Relaxed structures from a DFT study of Ce on Hf's site in HfSiO4 (I41/amd)

They can include metastable forms and reference structures, such as a clean host or a free molecule. Learned potentials proposed many of the starting structures, and made any amorphous part.

A periodic cell (CeHf41O168Si42, charge -1, atomic moments summing to 0.9 μB), relaxed in r2SCAN:
252
Lattice="-13.1625 0 5.9708 -6.5812 -13.1625 0 3.2906 3.2906 14.927" pbc="T T T"
O -4.308 -8.223 0.379
Si -3.293 -4.938 0.747
O -6.582 -10.5 1.113
O -6.58 -12.868 1.201
O -9.859 -12.735 1.822
O -3.28 -6.144 1.841
O -3.302 -3.717 1.823
Si -6.58 -11.633 2.247
Si -6.583 -4.814 2.25
Hf -3.29 -1.644 2.239
O -1.223 -1.69 2.664
O -5.356 -1.599 2.664
O -7.868 -8.231 2.828
O -5.279 -8.232 2.829
O -7.792 -11.558 3.333
O -11.944 -11.519 3.318
O -7.796 -4.888 3.334
O -5.369 -4.891 3.333
Hf -9.868 -11.515 3.734
Hf -9.873 -4.936 3.734
Hf -3.295 -4.937 3.735
Si -6.578 -1.621 3.735
Si -6.573 -8.229 3.795
O -9.87 -2.861 4.141
O -3.295 -2.863 4.148
O -3.283 -0.427 4.147
O -9.904 -9.454 4.166
O -9.904 -6.998 4.166
O -3.243 -7 4.168
O -13.12 -9.448 4.803
O -13.121 -7.005 4.802
O -6.579 -2.843 4.811
O -6.581 -0.414 4.824
O -0.003 -0.447 4.812
O -6.572 -9.455 4.866
O -6.574 -7 4.862
Hf -13.158 -11.51 5.23
Hf -6.579 -11.523 5.233
Si -9.86 -8.226 5.227
Hf -13.162 -4.95 5.223
Hf -6.585 -4.931 5.232
Si -9.871 -1.648 5.224
Si -3.291 -1.645 5.224
O -17.659 -11.528 5.625
O -15.229 -11.51 5.646
O -11.086 -11.527 5.642
O -8.652 -11.514 5.644
O -11.091 -4.925 5.641
O -8.658 -4.934 5.643
O -4.511 -4.936 5.642
O -2.076 -4.926 5.643
O -15.104 -8.229 6.265
O -11.061 -8.228 6.324
O -8.643 -8.227 6.307
O -4.493 -8.228 6.308
O -11.085 -1.666 6.304
O -8.655 -1.645 6.303
O -4.507 -1.641 6.304
O -2.076 -1.647 6.305
Si -16.452 -11.517 6.718
Si -9.869 -11.516 6.718
Hf -13.114 -8.234 6.728
Hf -6.571 -8.227 6.732
Si -9.875 -4.936 6.72
Si -3.295 -4.935 6.718
Hf -13.164 -1.691 6.709
Hf -6.583 -1.639 6.714
O -13.143 -10.306 7.136
O -13.147 -6.168 7.136
O -6.591 -6.149 7.145
O -13.167 -3.746 7.129
O -6.593 -3.714 7.126
O -6.582 0.427 7.138
O 0.002 0.424 7.13
O -6.578 -10.305 7.15
O -16.44 -10.311 7.812
O -9.867 -10.302 7.801
O -9.873 -6.153 7.799
O -3.295 -6.153 7.794
O -9.872 -3.723 7.802
O -3.299 -3.716 7.794
O -9.877 0.422 7.792
O -3.289 0.43 7.795
Si -13.158 -11.52 8.215
Hf -16.433 -8.227 8.222
Hf -9.858 -8.226 8.213
Hf -3.285 -8.229 8.21
Si -13.164 -4.954 8.213
Si -6.593 -4.928 8.209
Hf -9.877 -1.648 8.21
Hf -3.293 -1.642 8.209
Si 0.003 1.637 8.216
O -14.361 -8.234 8.627
O -11.926 -8.233 8.643
O -7.792 -8.227 8.627
O -5.36 -8.23 8.626
O -11.94 -1.691 8.637
O -7.801 -1.646 8.62
O -5.368 -1.641 8.62
O -1.218 -1.643 8.62
O -18.528 -11.561 9.303
O -14.375 -11.522 9.293
O -11.942 -11.519 9.293
O -14.38 -4.94 9.292
O -11.948 -4.945 9.289
O -7.806 -4.927 9.294
O -5.374 -4.925 9.275
O -1.214 1.632 9.292
O 1.219 1.637 9.293
Hf -16.452 -11.516 9.706
Si -13.153 -8.233 9.709
Si -6.576 -8.229 9.705
Hf -9.878 -4.935 9.705
Hf -3.301 -4.935 9.689
Si -13.164 -1.668 9.704
Si -6.585 -1.642 9.699
Si -0.002 -1.644 9.699
Hf -3.287 1.646 9.701
O -16.402 -9.456 10.14
O -9.86 -9.442 10.118
O -9.864 -7.008 10.118
O -3.291 -7.018 10.112
O -9.868 -2.863 10.12
O -3.294 -2.852 10.111
O -9.868 -0.43 10.113
O -3.292 -0.422 10.1
O -13.157 -9.448 10.788
O -6.59 -9.448 10.778
O -13.16 -7.015 10.786
O -6.579 -7.01 10.777
O -13.165 -2.876 10.791
O -6.585 -2.858 10.777
O -6.592 -0.425 10.777
O 0.01 -0.427 10.777
Si -16.436 -8.227 11.201
Si -9.867 -8.225 11.196
Si -3.289 -8.239 11.19
Hf -13.171 -4.942 11.194
Hf -6.59 -4.933 11.185
Si -9.872 -1.643 11.195
Si -3.293 -1.632 11.19
Hf -6.581 1.644 11.197
Hf 0.003 1.644 11.196
O -17.666 -11.522 11.612
O -15.232 -11.53 11.613
O -11.104 -4.935 11.597
O -8.675 -4.934 11.609
O -4.522 -4.935 11.557
O -2.071 -4.936 11.557
O 2.077 1.642 11.605
O -4.506 1.651 11.606
O -2.073 1.65 11.605
O -4.518 -8.274 12.251
O -15.227 -8.227 12.291
O -11.088 -8.226 12.269
O -8.653 -8.22 12.277
O -11.092 -1.638 12.27
O -8.658 -1.64 12.276
O -4.519 -1.598 12.253
O -2.066 -1.599 12.253
Si -3.297 -4.937 12.629
Hf -13.16 -8.229 12.691
Hf -6.577 -8.226 12.685
Si -9.897 -4.931 12.684
Hf -13.164 -1.65 12.684
Hf -6.581 -1.644 12.683
Hf -0.004 -1.646 12.685
Si -9.869 1.642 12.688
Si -3.289 1.657 12.684
O -13.163 -10.3 13.101
O -6.585 -10.302 13.098
O -13.165 -6.154 13.098
O -6.624 -6.148 13.084
O -13.164 -3.72 13.1
O -6.624 -3.72 13.083
O -6.585 0.431 13.1
O 0.004 0.43 13.097
O -3.293 -6.233 13.592
O -3.294 -3.641 13.593
O -16.45 -10.304 13.764
O -9.872 -10.28 13.755
O -9.919 -6.152 13.754
O -9.92 -3.708 13.752
O -9.872 0.427 13.769
O -3.289 0.447 13.765
Hf -9.872 -8.208 14.178
Hf -3.29 -8.242 14.17
Si -13.178 -4.937 14.174
Si -6.697 -4.934 14.167
Hf -9.876 -1.646 14.18
Hf -3.292 -1.624 14.169
Si -6.581 1.647 14.181
Si 0 1.645 14.179
O -14.376 -8.23 14.598
O -11.946 -8.225 14.59
O -7.802 -8.216 14.599
O -5.374 -8.238 14.577
O -7.804 -1.651 14.598
O -11.95 -1.643 14.589
O -5.375 -1.633 14.578
O -1.209 -1.634 14.58
O -14.396 -4.936 15.24
O -7.93 -4.932 15.212
O -11.972 -4.935 15.264
O -5.561 -4.931 15.298
O -7.798 1.645 15.258
O 1.215 1.627 15.257
O -5.365 1.661 15.258
O -1.215 1.664 15.257
Si -13.159 -8.227 15.674
Si -6.579 -8.224 15.673
Hf -9.914 -4.927 15.681
Ce -3.291 -4.925 15.682
Si -6.581 -1.644 15.672
Hf -9.869 1.645 15.671
Hf -3.289 1.695 15.665
O -3.293 -2.661 16.047
O -16.45 -9.449 16.071
O -9.873 -9.414 16.083
O -9.888 -6.996 16.091
O -9.89 -2.854 16.085
O -9.875 -0.426 16.087
O -3.292 -0.294 16.125
O -13.163 -7.009 16.749
O -13.168 -2.861 16.746
O -6.574 -0.421 16.745
O -13.15 -9.443 16.752
O -6.589 -7.016 16.764
O -6.59 -2.85 16.765
Si -9.873 -8.208 17.172
Hf -13.172 -4.936 17.16
Hf -6.59 -4.934 17.174
Si -9.876 -1.64 17.167
Hf -6.575 1.649 17.167
O -11.087 -4.931 17.591
O -8.654 -4.932 17.569
O -8.652 1.641 17.575
O -4.51 1.691 17.591
O -15.225 -8.271 18.224
O -11.091 -1.646 18.247
O -8.656 -1.637 18.241
O -11.088 -8.22 18.251
Hf -13.164 -8.226 18.659
Si -9.856 -4.936 18.659
Si -9.868 1.638 18.654
O -13.126 -6.15 19.06
O -13.127 -3.721 19.06
O -6.581 2.862 19.075
O -9.871 0.413 19.726
O -9.87 2.847 19.736
Si -13.047 -4.936 20.143
O -11.942 -1.655 20.57

A periodic cell (CeHf15O64Si16), relaxed in HSE06:
96
Lattice="6.5812 -6.5812 5.9708 6.5812 6.5812 5.9708 -6.5812 -6.5812 5.9708" pbc="T T T"
O -1.215 -1.646 2.661
O 1.216 -1.646 2.661
Si 0 -1.646 3.731
Hf 3.292 1.646 3.731
O 3.278 -2.858 4.14
O 3.278 -0.434 4.14
O 0.001 -2.862 4.801
O 0 -0.431 4.801
Hf 0 -4.929 5.237
Si 3.229 -1.646 5.209
O -4.505 -4.934 5.637
O -2.081 -4.934 5.642
O 2.082 -4.934 5.642
O 4.505 -4.934 5.637
O 2.082 1.641 5.642
O 4.505 1.641 5.637
O 2.027 -1.646 6.286
O 4.406 -1.646 6.318
Si -3.294 -4.933 6.716
Si 3.295 -4.933 6.716
Hf 0 -1.646 6.716
Ce 6.581 -1.646 6.718
Si 3.295 1.641 6.716
Hf 6.581 4.935 6.716
O 6.582 -6.2 7.147
O 0.001 -6.145 7.143
O 6.582 -3.822 7.115
O 0.001 -3.723 7.129
O 6.582 0.53 7.115
O 6.582 2.908 7.148
O -3.294 -6.146 7.79
O 3.294 -6.146 7.79
O -3.294 -3.723 7.795
O 3.294 -3.723 7.795
O 3.294 0.43 7.795
O 3.294 2.854 7.79
Hf -3.298 -8.228 8.196
Hf 3.299 -8.227 8.197
Si 6.582 -4.998 8.223
Si 0 -4.93 8.21
Hf 3.269 -1.646 8.222
Si 6.582 1.706 8.223
O -1.22 -8.228 8.593
O 1.221 -8.228 8.593
O -1.209 -1.646 8.628
O 1.21 -1.646 8.628
O 5.331 -1.646 8.727
O 7.832 -1.646 8.727
O 7.794 -4.95 9.293
O -1.215 -4.913 9.28
O 1.216 -4.913 9.28
O 5.369 -4.95 9.293
O 5.37 1.658 9.293
O 7.794 1.657 9.293
Si 0 -8.228 9.651
Hf 3.29 -4.936 9.702
Si 0 -1.646 9.702
Hf 3.291 1.643 9.702
Hf 9.873 1.643 9.702
Si 6.581 -1.646 9.751
O 3.304 -9.44 10.11
O 3.304 -7.015 10.111
O 3.267 -2.862 10.123
O 9.896 -2.862 10.123
O 3.267 -0.43 10.123
O 9.896 -0.431 10.123
O 0 -9.477 10.677
O 0 -6.978 10.677
O 0 -2.856 10.775
O 6.582 -2.866 10.81
O 0 -0.437 10.775
O 6.582 -0.426 10.81
Hf 0 -11.54 11.182
Si 3.352 -8.227 11.18
Hf 0 -4.915 11.182
Hf 6.581 -4.945 11.207
Si 3.284 -1.646 11.193
Si 9.879 -1.646 11.193
O 2.076 -4.94 11.608
O 4.5 -4.94 11.613
O 2.176 -8.228 12.288
O 4.554 -8.227 12.256
O 2.077 -1.646 12.274
O 4.499 -1.646 12.261
O 8.664 -1.646 12.261
O 11.086 -1.646 12.274
Si 3.287 -4.941 12.687
Hf 6.581 -1.646 12.687
O 6.582 -6.15 13.1
O 6.582 -3.729 13.113
O 3.287 -6.151 13.766
O 3.287 -3.728 13.761
Hf 3.313 -8.228 14.192
Si 6.582 -4.943 14.181
O 5.366 -4.96 15.251
O 7.797 -4.96 15.251

A periodic cell (CeHf15O64Si16, charge -1, net moment 1 μB), relaxed in HSE06:
96
Lattice="6.5812 -6.5812 5.9708 6.5812 6.5812 5.9708 -6.5812 -6.5812 5.9708" pbc="T T T"
O -1.22 -1.645 2.669
O 1.221 -1.645 2.67
Si 0 -1.644 3.731
Hf 3.293 1.65 3.731
O 3.272 -2.855 4.133
O 3.271 -0.432 4.132
O 0 -2.864 4.793
O 0 -0.423 4.792
Hf 0.001 -4.925 5.238
Si 3.204 -1.643 5.207
O -4.499 -4.934 5.632
O -2.079 -4.928 5.647
O 2.081 -4.928 5.646
O 4.5 -4.934 5.632
O 2.081 1.641 5.646
O 4.5 1.646 5.632
O 1.983 -1.644 6.258
O 4.333 -1.642 6.337
Si -3.295 -4.93 6.716
Si 3.296 -4.929 6.716
Hf 0 -1.644 6.725
Ce 6.582 -1.643 6.717
Si 3.296 1.642 6.716
Hf 6.582 4.937 6.707
O 0.001 -6.14 7.149
O 6.583 -3.893 7.095
O 0.001 -3.722 7.127
O 6.582 0.605 7.097
O 6.581 -6.243 7.175
O 6.582 2.955 7.173
O -3.296 -6.144 7.786
O 3.297 -6.144 7.786
O -3.29 -3.725 7.8
O 3.291 -3.725 7.8
O 3.291 0.438 7.801
O 3.297 2.858 7.786
Hf -3.299 -8.225 8.194
Hf 3.3 -8.225 8.194
Si 6.582 -5.021 8.225
Si 0.001 -4.924 8.213
Hf 3.285 -1.643 8.218
Si 6.582 1.734 8.225
O -1.222 -8.225 8.574
O 1.224 -8.225 8.574
O -1.212 -1.643 8.63
O 1.213 -1.643 8.63
O 5.298 -1.645 8.8
O 7.866 -1.644 8.8
O 5.37 -4.953 9.299
O 7.794 -4.954 9.3
O -1.221 -4.895 9.271
O 1.223 -4.895 9.272
O 5.37 1.668 9.3
O 7.793 1.668 9.3
Si 0.001 -8.225 9.638
Hf 3.289 -4.932 9.702
Si 0.001 -1.644 9.701
Hf 3.29 1.645 9.701
Hf 9.874 1.645 9.702
Si 6.582 -1.644 9.766
O 3.311 -9.436 10.103
O 3.312 -7.013 10.103
O 3.252 -2.866 10.132
O 9.912 -2.866 10.132
O 3.253 -0.421 10.132
O 9.911 -0.421 10.131
O 0 -9.509 10.604
O 0 -6.941 10.604
O 0.001 -2.856 10.772
O 6.582 -2.867 10.83
O 0.001 -0.431 10.773
O 6.582 -0.42 10.829
Hf 0 -11.522 11.186
Si 3.378 -8.225 11.178
Hf 0 -4.927 11.186
Hf 6.582 -4.943 11.208
Si 3.281 -1.643 11.19
Si 9.883 -1.643 11.19
O 2.082 -4.935 11.603
O 4.502 -4.941 11.617
O 4.599 -8.224 12.229
O 2.249 -8.224 12.307
O 2.079 -1.643 12.277
O 4.498 -1.643 12.254
O 8.666 -1.643 12.254
O 11.084 -1.643 12.276
Si 3.286 -4.939 12.687
Hf 6.582 -1.643 12.686
O 6.582 -6.146 13.097
O 6.582 -3.728 13.12
O 3.291 -6.143 13.771
O 3.285 -3.724 13.757
Hf 3.298 -8.225 14.189
Si 6.582 -4.944 14.184
O 5.36 -4.974 15.242
O 7.804 -4.973 15.243

A periodic cell (CeHf15O64Si16, charge +1, net moment 1 μB), relaxed in HSE06 with forces of up to 0.12 eV/Å left:
96
Lattice="6.5812 -6.5812 5.9708 6.5812 6.5812 5.9708 -6.5812 -6.5812 5.9708" pbc="T T T"
O -1.214 -1.647 2.659
O 1.217 -1.647 2.661
Si 0.001 -1.647 3.73
Hf 3.293 1.648 3.729
O 3.278 -2.86 4.139
O 3.278 -0.432 4.138
O 0.001 -2.861 4.801
O 0.001 -0.432 4.8
Hf -0.001 -4.93 5.233
Si 3.232 -1.646 5.207
O -4.505 -4.93 5.637
O -2.08 -4.936 5.641
O 2.081 -4.932 5.641
O 4.505 -4.935 5.636
O 2.081 1.64 5.641
O 4.505 1.642 5.636
O 2.03 -1.645 6.283
O 4.409 -1.646 6.316
Si -3.293 -4.933 6.715
Si 3.295 -4.934 6.715
Hf -0.001 -1.646 6.72
Ce 6.584 -1.645 6.72
Si 3.295 1.641 6.715
Hf 6.582 4.934 6.711
O 6.585 -6.199 7.145
O 0.001 -6.147 7.142
O 6.578 -3.819 7.114
O -0.001 -3.724 7.127
O 6.577 0.525 7.115
O 6.584 2.905 7.145
O -3.293 -6.148 7.788
O 3.293 -6.147 7.789
O -3.292 -3.722 7.794
O 3.296 -3.722 7.792
O 3.297 0.43 7.793
O 3.293 2.855 7.788
Hf -3.296 -8.227 8.196
Hf 3.299 -8.227 8.196
Si 6.582 -4.996 8.222
Si 0.001 -4.931 8.209
Hf 3.267 -1.646 8.223
Si 6.582 1.703 8.223
O -1.219 -8.228 8.593
O 1.22 -8.228 8.593
O -1.211 -1.646 8.627
O 1.21 -1.648 8.627
O 5.331 -1.647 8.725
O 7.832 -1.646 8.721
O 5.369 -4.953 9.291
O 7.796 -4.95 9.29
O -1.216 -4.915 9.278
O 1.218 -4.912 9.277
O 5.369 1.661 9.292
O 7.796 1.658 9.29
Si 0.001 -8.228 9.653
Hf 3.29 -4.935 9.701
Si 0 -1.647 9.7
Si 6.584 -1.647 9.748
Hf 3.29 1.644 9.7
Hf 9.874 1.642 9.699
O 3.305 -9.44 10.109
O 3.304 -7.014 10.109
O 3.267 -2.863 10.122
O 9.895 -2.862 10.123
O 3.265 -0.429 10.124
O 9.895 -0.43 10.124
O 0 -9.477 10.679
O 0.001 -6.978 10.678
O 0 -2.856 10.773
O 6.585 -2.867 10.807
O 0.001 -0.437 10.773
O 6.585 -0.426 10.806
Hf 0.001 -11.542 11.179
Si 3.35 -8.227 11.178
Hf 0.001 -4.914 11.18
Hf 6.581 -4.943 11.204
Si 3.285 -1.647 11.192
Si 9.879 -1.646 11.193
O 2.076 -4.943 11.608
O 4.501 -4.939 11.612
O 2.173 -8.228 12.287
O 4.553 -8.227 12.254
O 2.079 -1.647 12.274
O 4.503 -1.645 12.255
O 8.663 -1.646 12.26
O 11.086 -1.646 12.273
Si 3.288 -4.94 12.686
Hf 6.583 -1.647 12.685
O 6.581 -6.15 13.098
O 6.582 -3.727 13.113
O 3.288 -6.151 13.765
O 3.289 -3.725 13.758
Hf 3.314 -8.227 14.192
Si 6.582 -4.943 14.18
O 5.366 -4.96 15.249
O 7.799 -4.961 15.248

A periodic cell (CeHf15O64Si16, charge +2), relaxed in HSE06 with forces of up to 0.28 eV/Å left:
96
Lattice="6.5812 -6.5812 5.9708 6.5812 6.5812 5.9708 -6.5812 -6.5812 5.9708" pbc="T T T"
O -1.181 -1.703 2.627
O 1.232 -1.66 2.698
Si -0.01 -1.669 3.738
Hf 3.289 1.633 3.753
O 3.274 -2.839 4.144
O 3.23 -0.426 4.146
O -0.084 -2.862 4.836
O -0.091 -0.462 4.821
Hf -0.01 -4.944 5.238
Si 3.148 -1.635 5.21
O -4.513 -4.909 5.646
O -2.09 -4.912 5.646
O 2.07 -4.868 5.63
O 4.507 -4.898 5.638
O 4.525 1.603 5.643
O 2.089 1.641 5.657
O 1.953 -1.659 6.29
O 4.339 -1.579 6.309
Si -3.301 -4.902 6.727
Si 3.285 -4.892 6.703
Hf -0.059 -1.664 6.701
Si 3.308 1.631 6.724
Hf 6.622 4.919 6.743
Ce 6.387 -1.742 6.827
O 0.045 -6.16 7.138
O 6.56 0.486 7.077
O 6.601 2.87 7.134
O 6.579 -6.22 7.159
O 6.622 -3.851 7.15
O -0.069 -3.727 7.163
O 3.276 -6.119 7.744
O -3.272 -6.115 7.809
O -3.349 -3.677 7.803
O 3.308 -3.682 7.795
O 3.275 0.425 7.813
O 3.337 2.85 7.786
Hf 3.362 -8.216 8.118
Hf -3.275 -8.208 8.227
Si 0.009 -4.957 8.219
Si 6.572 1.657 8.213
Si 6.598 -5.038 8.253
Hf 3.211 -1.618 8.264
O 1.292 -8.379 8.539
O 1.187 -1.659 8.618
O -1.206 -1.648 8.63
O -1.148 -8.117 8.718
O 7.828 -1.666 8.667
O 5.317 -1.667 8.783
O -1.171 -5.036 9.342
O 7.8 -5.001 9.326
O 1.226 -4.904 9.29
O 5.383 -4.926 9.304
O 5.364 1.623 9.29
O 7.779 1.646 9.289
Si 0.131 -8.428 9.617
Hf 3.314 -4.879 9.678
Si 0.007 -1.649 9.707
Hf 3.285 1.651 9.704
Hf 9.859 1.673 9.707
Si 6.614 -1.661 9.766
O 3.473 -6.959 9.958
O 3.261 -9.412 10.09
O 9.937 -2.86 10.146
O 3.269 -2.83 10.147
O 3.261 -0.418 10.15
O 9.91 -0.42 10.145
O -0.05 -9.541 10.728
O 0.686 -7.166 10.739
O 0.007 -2.856 10.783
O 6.631 -2.875 10.82
O 0.019 -0.462 10.789
O 6.623 -0.437 10.807
Si 3.299 -8.121 11.014
Hf -0.006 -11.603 11.191
Hf 6.579 -4.955 11.227
Hf 0.033 -4.832 11.207
Si 3.311 -1.626 11.232
Si 9.912 -1.639 11.209
O 1.716 -7.724 11.605
O 2.091 -4.914 11.604
O 4.501 -4.946 11.62
O 8.693 -1.641 12.249
O 4.19 -8.196 12.331
O 2.106 -1.638 12.316
O 4.532 -1.632 12.304
O 11.129 -1.64 12.264
Si 3.292 -4.935 12.699
Hf 6.617 -1.654 12.677
O 6.56 -6.179 13.099
O 6.544 -3.738 13.133
O 3.219 -6.162 13.77
O 3.319 -3.723 13.781
Si 6.566 -4.972 14.184
Hf 3.353 -8.204 14.331
O 5.353 -5.008 15.256
O 7.784 -4.964 15.255

A periodic cell (CeHf15O64Si16, charge -2), relaxed in HSE06 with forces of up to 0.13 eV/Å left:
96
Lattice="6.5812 -6.5812 5.9708 6.5812 6.5812 5.9708 -6.5812 -6.5812 5.9708" pbc="T T T"
O -1.221 -1.647 2.681
O 1.22 -1.648 2.676
Si 0.002 -1.647 3.739
Hf 3.292 1.642 3.738
O 3.259 -2.863 4.135
O 3.258 -0.441 4.138
O 0.001 -2.871 4.797
O 0.001 -0.429 4.803
Hf 0 -4.93 5.243
Si 3.192 -1.653 5.21
O -4.491 -4.941 5.644
O 4.498 -4.933 5.637
O 4.5 1.642 5.637
O -2.072 -4.932 5.658
O 2.078 -4.933 5.66
O 2.079 1.639 5.658
O 1.969 -1.651 6.257
O 4.328 -1.649 6.328
Si -3.289 -4.933 6.726
Si 3.298 -4.931 6.725
Hf -0.002 -1.649 6.736
Ce 6.581 -1.65 6.725
Si 3.299 1.642 6.723
Hf 6.582 4.931 6.714
O 6.581 -3.903 7.121
O -0.002 -3.728 7.134
O 6.58 0.601 7.107
O 6.58 -6.259 7.19
O -0.001 -6.148 7.154
O 6.578 2.957 7.195
O -3.292 -6.152 7.79
O 3.297 -6.151 7.789
O -3.291 -3.73 7.81
O 3.297 -3.732 7.812
O 3.289 0.442 7.806
O 3.299 2.861 7.791
Hf -3.3 -8.228 8.206
Hf 3.301 -8.229 8.206
Si 6.578 -5.038 8.24
Si -0.005 -4.932 8.219
Hf 3.302 -1.646 8.222
Si 6.577 1.727 8.236
O -1.222 -8.226 8.585
O 1.22 -8.227 8.581
O -1.207 -1.643 8.64
O 1.214 -1.644 8.633
O 5.297 -1.651 8.812
O 7.873 -1.656 8.81
O 5.367 -4.97 9.314
O 7.79 -4.969 9.312
O -1.227 -4.899 9.276
O 1.217 -4.9 9.273
O 5.366 1.66 9.311
O 7.789 1.663 9.309
Si 0.001 -8.225 9.653
Hf 3.286 -4.939 9.71
Si 0.007 -1.642 9.71
Hf 3.286 1.635 9.71
Hf 9.872 1.637 9.709
Si 6.585 -1.648 9.768
O 3.309 -9.447 10.107
O 3.312 -7.022 10.109
O 3.246 -2.875 10.141
O 9.911 -2.877 10.146
O 3.247 -0.43 10.146
O 9.911 -0.43 10.148
O -0.001 -9.514 10.609
O -0.005 -6.939 10.612
O 0.006 -2.858 10.779
O 6.587 -2.872 10.836
O 0.005 -0.436 10.788
O 6.587 -0.429 10.84
Hf 0.003 -11.511 11.198
Si 3.378 -8.235 11.181
Hf 0.005 -4.939 11.194
Hf 6.583 -4.949 11.214
Si 3.277 -1.653 11.198
Si 9.88 -1.654 11.2
O 2.09 -4.936 11.614
O 4.51 -4.941 11.628
O 4.605 -8.234 12.226
O 2.254 -8.232 12.311
O 2.079 -1.653 12.289
O 4.499 -1.651 12.26
O 8.663 -1.651 12.266
O 11.084 -1.65 12.285
Si 3.293 -4.936 12.695
Hf 6.579 -1.651 12.695
O 6.578 -6.151 13.102
O 6.58 -3.733 13.131
O 3.294 -6.14 13.775
O 3.291 -3.72 13.763
Hf 3.295 -8.225 14.2
Si 6.577 -4.953 14.193
O 5.355 -4.983 15.249
O 7.801 -4.982 15.244

A periodic cell (CeHf15O64Si16, charge +2), relaxed in DD-RSH-CAM with forces of up to 0.11 eV/Å left:
96
Lattice="6.5812 -6.5812 5.9708 6.5812 6.5812 5.9708 -6.5812 -6.5812 5.9708" pbc="T T T"
O -1.177 -1.693 2.633
O 1.223 -1.656 2.701
Si -0.011 -1.666 3.74
Hf 3.29 1.631 3.75
O 3.268 -2.833 4.147
O 3.241 -0.435 4.15
O -0.076 -2.854 4.835
O -0.083 -0.47 4.825
Hf -0.01 -4.943 5.237
Si 3.159 -1.636 5.213
O -2.096 -4.91 5.649
O 2.08 -4.875 5.631
O 4.5 -4.896 5.638
O 4.519 1.606 5.644
O -4.505 -4.907 5.651
O 2.099 1.636 5.655
O 1.968 -1.656 6.289
O 4.343 -1.59 6.311
Si -3.298 -4.902 6.729
Si 3.287 -4.894 6.702
Hf -0.043 -1.664 6.699
Si 3.31 1.63 6.723
Hf 6.622 4.929 6.75
Ce 6.397 -1.74 6.823
O 0.041 -6.152 7.144
O 6.563 0.493 7.083
O 6.6 2.872 7.137
O 6.582 -6.209 7.161
O 6.613 -3.845 7.158
O -0.056 -3.734 7.163
O 3.283 -6.112 7.742
O -3.271 -6.11 7.808
O -3.343 -3.686 7.806
O 3.307 -3.691 7.794
O 3.28 0.43 7.811
O 3.336 2.84 7.784
Hf 3.359 -8.218 8.12
Hf -3.279 -8.21 8.225
Si 0.01 -4.955 8.223
Si 6.574 1.66 8.21
Si 6.599 -5.029 8.25
Hf 3.208 -1.62 8.272
O 1.283 -8.384 8.536
O 1.183 -1.654 8.622
O -1.198 -1.648 8.629
O -1.14 -8.14 8.713
O 7.816 -1.663 8.666
O 5.329 -1.666 8.773
O -1.164 -5.021 9.342
O 7.793 -4.998 9.323
O 1.22 -4.905 9.293
O 5.39 -4.934 9.303
O 5.372 1.629 9.286
O 7.772 1.649 9.288
Si 0.132 -8.439 9.612
Hf 3.315 -4.883 9.679
Si 0.006 -1.643 9.706
Hf 3.287 1.651 9.706
Hf 9.86 1.673 9.704
Si 6.612 -1.659 9.765
O 3.45 -6.964 9.959
O 3.259 -9.404 10.083
O 3.27 -2.826 10.147
O 9.935 -2.85 10.149
O 9.913 -0.43 10.147
O 3.264 -0.425 10.15
O -0.049 -9.537 10.729
O 0.681 -7.194 10.738
O 6.626 -2.866 10.819
O 0.008 -2.842 10.782
O 0.014 -0.462 10.785
O 6.618 -0.444 10.807
Si 3.28 -8.122 11.008
Hf -0.003 -11.6 11.194
Hf 6.578 -4.956 11.225
Hf 0.038 -4.816 11.211
Si 3.309 -1.626 11.229
Si 9.911 -1.639 11.212
O 1.693 -7.748 11.581
O 2.096 -4.919 11.611
O 4.495 -4.948 11.624
O 4.154 -8.195 12.325
O 2.111 -1.637 12.312
O 4.521 -1.633 12.301
O 8.699 -1.639 12.25
O 11.121 -1.641 12.266
Si 3.292 -4.937 12.701
Hf 6.612 -1.654 12.675
O 6.562 -6.173 13.103
O 6.55 -3.75 13.129
O 3.225 -6.155 13.774
O 3.315 -3.73 13.779
Si 6.567 -4.971 14.185
Hf 3.355 -8.207 14.332
O 5.362 -5.001 15.256
O 7.779 -4.963 15.255
